DFT results

Task: estimate the DFT-HSE06 result for a sheet of BiSbSe3 (space group R3m) (1 layer) (remark: doubtful).
Answer: ionisation energy 6.09 eV

Task: estimate the rev-vdW-DF2 result for a sheet of HfSn₃S₆Se₂.
Answer: ionisation energy 6.60 eV

Task: estimate the DFT (LDA) result for a sheet of β-zirconium chloronitride (1 layer thick).
Answer: ionisation energy 6.95 eV

Q: What does DFT (LDA) give for the (110) surface of Cs2CaZnBr6 (space group Fm-3m) (15.7 Å film)?
A: The ionisation energy is 6.68 eV.

Q: What does DFT-PBE give for the (010) surface of sinoite (disilicon dinitride oxide) (8.3-Å-thick slab)?
A: The ionisation energy is 6.54 eV.

Task: estimate the DFT-HSE06 result for the (010) surface of titanium(IV) oxide (TiO₂) (space group Pnma) (9.4-Å-thick slab).
Answer: ionisation energy 8.39 eV
In the lab, TiO2 (anatase, I41/amd) shows an ionisation energy of 7.3 eV (valence band maximum relative to vacuum).

Q: What does HSE06@PBE give for a sheet of Ge₂SSe (space group Pmc2₁) (2 layers thick) (remark: doubtful)?
A: The ionisation energy is 4.80 eV.
When Ge2SSe (alloy, Pnma) is measured, the ionisation energy is 5.6 eV (XPS).

Task: estimate the DFT (LDA) result for the (100) surface of low cristobalite (silicon(IV) oxide) (10.2-Å-thick slab).
Answer: ionisation energy 7.37 eV
Experimentally, SiO2 (amorphous) has an ionisation energy of 9.4 eV.

Task: estimate the DFT-PBE result for the (100) surface of GaAl4P5 (space group I-4) (4.4 Å film).
Answer: ionisation energy 5.76 eV

Task: estimate the AM05 result for a (100)-oriented wurtzite-derived magnesium germanium nitride surface (13.7-Å-thick slab).
Answer: ionisation energy 4.60 eV

Task: estimate the PBE+D3(BJ) result for a sheet of cadmium dichloride (CdCl₂) (space group R3̄m) (2 layers thick).
Answer: ionisation energy 7.99 eV

Q: What does DFT-PBE give for the (001) surface of Sc₂AlN₃ (scandium aluminum nitride) (space group Immm) (9.2-Å-thick slab)?
A: The ionisation energy is 3.30 eV.

Q: What does DFT-PBE give for the (001) surface of BaSiN2 (space group Cmce) (7.7 Å film)?
A: The ionisation energy is 2.98 eV.

Task: estimate the DFT-PBE result for a neutral S-on-Sn antisite (S_Sn) in a sheet of stannic sulfide (SnS₂) (36-site supercell).
Answer: ionisation energy 6.76 eV

Q: What does DFT (LDA) give for the (0001) surface of ilmenite-type LiNbO3 (space group R-3) (18.9 Å film)?
A: The ionisation energy is 7.06 eV.

Q: What does AM05 give for a sheet of CdTiBr₃Cl₃?
A: The ionisation energy is 7.18 eV.

Task: estimate the DFT-PBE result for a (112̄0)-oriented wurtzite indium mononitride surface (space group P6₃mc) (5.4-Å-thick slab).
Answer: ionisation energy 5.18 eV

Q: What does DFT-r2SCAN give for a (111)-oriented diamond-cubic germanium surface (hydrogen-terminated film, 13.1 Å thick)?
A: The ionisation energy is 4.57 eV.

Task: estimate the PBE+D4 result for the (010) surface of gold trisulfide (Au₂S₃) (space group Fdd2) (3.5-Å-thick slab).
Answer: ionisation energy 5.33 eV

Task: estimate the DFT (LDA) result for a (010)-oriented Cd₂ZnSeTe₂ surface (space group Imm2) (6.5-Å-thick slab).
Answer: ionisation energy 5.29 eV

Task: estimate the DFT-PBEsol result for a (010)-oriented PdSeS surface (space group Pca2₁) (5.9-Å-thick slab).
Answer: ionisation energy 5.30 eV

Q: What does DFT-PBEsol give for a sheet of P (under +0.8% of biaxial strain in its plane)?
A: The ionisation energy is 5.08 eV.

Task: estimate the DFT-PBE result for the (112̄0) surface of GaAlO₃ (gallium aluminum oxide) (space group R3c) (9.9-Å-thick slab).
Answer: ionisation energy 7.06 eV

Task: estimate the PW91 result for a (110)-oriented zinc blende SiGe surface (hydrogen-terminated film, 4.0 Å thick).
Answer: ionisation energy 4.99 eV

Task: estimate the r²SCAN+D4 result for a (112̄0)-oriented In₃NP₂ surface (space group P3m1) (5.9-Å-thick slab).
Answer: ionisation energy 5.20 eV

Q: What does PBE+D3 give for the (100) surface of GaAl₄As₅ (gallium aluminum arsenide) (space group I4̄) (18.0-Å-thick slab)?
A: The ionisation energy is 4.95 eV.

Q: What does DFT (LDA) give for the (112̄0) surface of MgZnO₂ (magnesium zinc oxide) (space group R3̄m) (9.1-Å-thick slab)?
A: The ionisation energy is 5.01 eV.

Q: What does DFT-r2SCAN give for a sheet of In₃GaTe₂SeS?
A: The ionisation energy is 5.92 eV.

Task: estimate the vdW-DF-C09 result for the (112̄0) surface of WAlN₂ (tungsten aluminum nitride) (space group P3m1) (6.0-Å-thick slab).
Answer: ionisation energy 3.91 eV

Q: What does HSEsol give for a (110)-oriented gamma-copper monochloride surface (17.3-Å-thick slab) (remark: doubtful: the cells may differ in a second way, such as a distortion that only some of them made, so their differences needn't come from the stated change)?
A: The ionisation energy is 6.72 eV.

Q: What does DFT-PBE give for a (110)-oriented chalcopyrite copper indium disulfide surface (3.9-Å-thick slab)?
A: The ionisation energy is 5.18 eV.
Measurements on CuInS2 (I-42d) find an ionisation energy of 5.05 eV.

Task: estimate the r²SCAN+rVV10 result for a (11-20) film of Hg₂Zn₃S₅ (mercury zinc sulfide) (thickness ≈ 8 Å, indices referred to the ordered cell).
Answer: ionisation energy 6.11 eV